HgCdPoTe [Pbam], no spin by r2SCAN+rVV10 => volume 35.1 A^3/atom
NaBaTaReO₆ [No. 216] by HSE06 => calculated energy gap 0.93 eV
PdHf2O5 [C2], no spin by r2SCAN => crystallographic density D_x 9.56 g cm⁻³, crystal binding energy relative to isolated atoms 6.78 eV atom⁻¹
ordered Sc₀.₆In₀.₄N [No. 62] by r2SCAN => calculated energy gap 1.04 eV
SrCaAgF5 [Cmcm] by r2SCAN => volume 14.7 A^3/atom
LiAl(SeO₄)₂(0 0 1) surface [No. 12] by r2SCAN => ionization energy 7.51 eV
Zr₂FeNi [No. 51] by r2SCAN => volume 17.0 A^3/atom
rubidium hexafluorogermanate (Rb₂GeF₆) [No. 123] by r2SCAN => crystallographic density D_x 3.97 g cm⁻³, decomposition energy (negative if stable) 283 meV atom⁻¹, crystal binding energy relative to isolated atoms 3.90 eV atom⁻¹
ZnSb2 [P-3m1] by r2SCAN+D4 => modulus of rigidity (G) 16 GPa, elastic modulus 43 GPa
LiBa₄MnW₂O₁₂ [No. 156] by r2SCAN+U => calculated energy gap 1.71 eV
silicon(IV) fluoride (SiF₄) [No. 217] by r2SCAN => crystallographic density D_x 2.24 g cm⁻³, crystal binding energy relative to isolated atoms 5.02 eV atom⁻¹; vs experiment: density 2.18 g/cm³
Tc₄Os₃Al [No. 10] by r2SCAN => magnetization M 0.00 Bohr magnetons per atom
Cu3PdO4 [Cmmm] by r2SCAN+U+rVV10 => enthalpy of formation -0.78 eV atom⁻¹
Ba₃FeWN₅ [No. 51] by r2SCAN => calculated smallest valence-to-conduction band separation at the same k-point 0.91 eV
Ca₂OSe [No. 129] by r2SCAN => enthalpy of formation -2.70 eV atom⁻¹
tin antimonide (SnSb) [No. 164] by r2SCAN+rVV10 => volume 33.2 A^3/atom; vs experiment: SnSb (Fm-3m): volume 28.79 Å³/atom (diffraction)
Cu₃NiO₄ [No. 123] by r2SCAN+U => crystallographic density D_x 6.72 g cm⁻³, decomposition energy (negative if stable) 135 meV atom⁻¹, D(E_F) 0.18 per eV per atom
ThFe₂B₂ [No. 139] by r2SCAN => enthalpy of formation -0.28 eV atom⁻¹
Sr₂Lu₂O₅ [No. 63] by r2SCAN => crystallographic density D_x 7.52 g cm⁻³, decomposition energy (negative if stable) 53 meV atom⁻¹, crystal binding energy relative to isolated atoms 6.37 eV atom⁻¹
Ti₄O₄N(0 0 1) surface [No. 87] by r2SCAN => WF 2.55 eV
CaHfO [No. 216] by r2SCAN => calculated energy gap 0.00 eV
CaB3Te [I4/mmm] by r2SCAN+rVV10 => crystallographic density D_x 3.90 g cm⁻³, crystal binding energy relative to isolated atoms 5.38 eV atom⁻¹, D(E_F) 0.057 per eV per atom
YMgCu4 [F-43m], (100) surface by r2SCAN => surface energy 1.48 J m-2
SnIrS₄ [No. 12] by PET-MAD, harmonic, on a structure that the potential relaxed and DFT didn't => lowest zone-center optical phonon frequency (MLIP, imaginary shown as negative) 49 cm⁻¹, highest Γ-point phonon frequency without LO-TO splitting (machine-learning potential) 413 cm⁻¹, MLIP-predicted frequency of the softest cell-doubling mode (negative for an unstable mode) 21 cm⁻¹, most negative phonon frequency (MLIP, 0 if no imaginary modes) 0 cm⁻¹, maximum phonon frequency (machine-learning potential) 414 cm⁻¹, average vibrational frequency calculated with a machine-learned force field 214 cm⁻¹
LiSn [No. 166] by r2SCAN => volume 24.2 A^3/atom; vs experiment: LiSn (P2/m): volume 20.53 Å³/atom (diffraction)
NiCo2SnO6 [C2/m] by r2SCAN+U+rVV10 => enthalpy of formation -1.24 eV atom⁻¹
GeMoO4 [R-3m] by r2SCAN => calculated energy gap 0.00 eV
Ca₂TiTcO₆(1 1 2̄) surface [No. 14] by r2SCAN => surface energy 1.39 J m-2
BaHfSe3 [Pnma] by r2SCANh => enthalpy of formation -1.98 eV atom⁻¹
CaAgCuCl4 [C2/m] by r2SCAN => crystallographic density D_x 3.51 g cm⁻³, decomposition energy (negative if stable) 31 meV atom⁻¹, crystal binding energy relative to isolated atoms 3.51 eV atom⁻¹
Mg₅Sn(CN₂)₆ [No. 164] by r2SCAN => crystallographic density D_x 2.87 g cm⁻³, crystal binding energy relative to isolated atoms 5.34 eV atom⁻¹
Cu₂AlS₃ [No. 9] by r2SCAN => bulk modulus 86 GPa